Calculated properties

beta-gallium nitride
functional: GFN1-xTB (tight binding)
volume: 12.9 Å³ per atom
measured: GaN (P63mc): volume 11.52 Å³/atom (diffraction)

wurtzite BeTe in P63mc, +0.75% biaxial strain in the (0001) plane
functional: GFN1-xTB (tight binding)
volume: 21.7 Å³ per atom

BaMgBiCl in No. 129, at 1.5 GPa
functional: PBEsol
volume: 33.6 Å³ per atom

RuCo<sub>2</sub>Ni<sub>2</sub>Si<sub>10</sub> in No. 107, at 12 GPa
functional: PET-MAD-S 1.6 (machine-learned potential)
volume: 12.3 Å³ per atom

Al<sub>6</sub>P<sub>2</sub>As<sub>3</sub>Sb in No. 8
functional: PBE
volume: 23.9 Å³ per atom

Au<sub>3</sub>Zn in No. 221
functional: PBE
volume: 17.1 Å³ per atom
measured: Au3Zn (Cmce): volume 16.26 Å³/atom (diffraction)

Ta<sub>2</sub>SbVO<sub>10</sub> in No. 6, at 5 GPa
functional: LDA
volume: 11.2 Å³ per atom

B2 TaMo
functional: SevenNet-0 (machine-learned potential)
volume: 16.9 Å³ per atom

ordered Ge<sub>0.7</sub>Si<sub>0.3</sub> in No. 160
functional: GFN1-xTB (tight binding)
volume: 23.6 Å³ per atom

Na6Cl5I in Cmmm
functional: PET-OMat-S (machine-learned potential)
volume: 25.4 Å³ per atom

NbHf<sub>3</sub>O<sub>8</sub> in No. 10, +2% uniaxial strain along [010]
functional: r2SCAN
volume: 12.4 Å³ per atom

CoPtNi<sub>2</sub> in No. 99
functional: MACE-MPA-0 (machine-learned potential)
volume: 12.3 Å³ per atom